First-principles data

revTPSS run on half-Heusler YPtSb finished: volume = 23.6 Å³/atom [experiment: volume 23.05 Å³/atom (diffraction)]
r2SCAN+U+rVV10 run on Mg2VO3 (space group P-3m1, #164) finished: volume = 9.5 Å³/atom